Calculated properties

When MnP-type nickel germanide (-1% axial strain in the [001] direction) is calculated with PET-OMAD-S (machine-learned potential), the mean atomic volume is 13.1 Å^3/atom. In experiments on unstrained NiGe (Pnma), the volume is 13.40 Å³/atom (diffraction).
We ran PBEsol on B5N2PAs2 (space group #160) and found that its theoretical energy gap is 0.00 eV.